- SrMg2F6 (P-3m1): DFT (PBEsol) volume 12.0 Å³ per atom
- Si4GeSn3 (P2), +2% axial strain in the [010] direction: PET-MAD-S 1.6 (machine-learned potential) volume 25.8 Å³ per atom
- y-yttrium disilicate: SevenNet-0 (machine-learned potential) volume 13.3 Å³ per atom [experiment: volume 12.79 Å³/atom (diffraction)]
- GeSi3 (Cm), +0.75% axial strain in the [100] direction: MACE-MPA-0 (machine-learned potential) volume 21.2 Å³ per atom
- boron nitride (P-6m2), +1% biaxial strain parallel to (0001): optB88-vdW volume 9.0 Å³ per atom [experiment: unstrained BN (F-43m): volume 5.91 Å³/atom (diffraction)]
- PbTi2SnO6 (P4mm), +0.75% biaxial strain parallel to (110): PET-OMAD-S (machine-learned potential) volume 12.9 Å³ per atom
- InGa4AlN6 (R3): r²SCAN+D4 volume 11.7 Å³ per atom
- Dy2Ni3Ga9 (Cmcm): DFT (PBE) volume 16.2 Å³ per atom
- TaVCN (P3m1): PET-OMat-S (machine-learned potential) volume 10.1 Å³ per atom
- tetragonal germanium dioxide: SevenNet-0 (machine-learned potential) volume 9.7 Å³ per atom [experiment: volume 9.22 Å³/atom (diffraction)]
- Ti2SiPb (P-6m2), -0.5% biaxial strain parallel to (0001): PET-OMat-S (machine-learned potential) volume 19.9 Å³ per atom
- A15 Mo3Pt (Pm-3n): DFT (PBE) volume 15.7 Å³ per atom [experiment: volume 15.50 Å³/atom (diffraction)]
- silver thiophosphate (Pmn2_1), +2.4% biaxial strain parallel to (001): DFT (PBEsol) volume 20.8 Å³ per atom [experiment: unstrained Ag3PS4 (Pmn21): volume 21.32 Å³/atom (diffraction)]
- Pb4Ti2Sb2O13 (Imm2), -0.75% biaxial strain parallel to (100): PET-OMat-S (machine-learned potential) volume 13.9 Å³ per atom
- Ge3Si (P-6m2), -3% uniaxial strain along [0001]: r2SCAN meta-GGA volume 21.5 Å³ per atom
- Ga2Al2B3As7 (I-4m2): DFT (PBEsol) volume 18.6 Å³ per atom
- KCaCO3F (P-6m2), -3.6% biaxial strain parallel to (0001): WC volume 13.4 Å³ per atom [experiment: unstrained KCaCO3F (P-6m2): volume 14.34 Å³/atom (295 K, diffraction)]
- molybdenum diboride (P6_3/mmc), +1.5% biaxial strain parallel to (11-20): PET-OMat-S (machine-learned potential) volume 9.7 Å³ per atom [experiment: unstrained MoB2 (P6/mmm): volume 8.14 Å³/atom (diffraction)]
- sodium ferrite (R-3m), treated as non-magnetic: DFT-LDA volume 9.0 Å³ per atom [experiment: NaFeO2 (Pna21): volume 13.60 Å³/atom (diffraction)]
- CaPbSn2O6 (I-42m): PBE+D3 volume 13.6 Å³ per atom
- LiCa2Tl (Fm-3m): r2SCAN meta-GGA volume 28.4 Å³ per atom
- In3GaTeSe3 (P3m1), -1% axial strain in the [0001] direction: PBE+D3(BJ) volume 29.4 Å³ per atom
- MgGa2O4 (I4/mmm): DFT (PBEsol) volume 10.6 Å³ per atom
- barium chloride (P-62m), -1% axial strain in the [0001] direction: CHGNet 0.3.0 (machine-learned potential) volume 30.3 Å³ per atom [experiment: unstrained BaCl2 (Fm-3m): volume 32.95 Å³/atom (diffraction)]
- SrPbSn2O6 (P4/mmm): DFT-LDA volume 13.3 Å³ per atom
- K3BiNb2O9 (P4mm): SevenNet-0 (machine-learned potential) volume 14.0 Å³ per atom
- ZrO2 (P42/nmc), at 7.5 GPa: r2SCAN meta-GGA volume 10.9 Å³ per atom [experiment: ZrO2 (P42/nmc) at ambient pressure: volume 11.13 Å³/atom (diffraction)]
- Fe2CoNi2 (I4mm), -3.6% uniaxial strain along [001]: MACE-MPA-0 (machine-learned potential) volume 11.3 Å³ per atom
- Ni3HgO4 (Pm-3n): PET-OMat-S (machine-learned potential) volume 11.3 Å³ per atom
- HfGeSi4N8 (R3m): GFN1-xTB (tight binding) volume 9.7 Å³ per atom
- Ni2PtCuAl2 (P-4m2), at p = 10 GPa: PET-OMat-S (machine-learned potential) volume 14.4 Å³ per atom
- NiO (Fm-3m): DFT-LDA (remark: not the ground state; doubtful: the cell isn't fully relaxed) volume 8.3 Å³ per atom [experiment: volume 9.11 Å³/atom (diffraction)]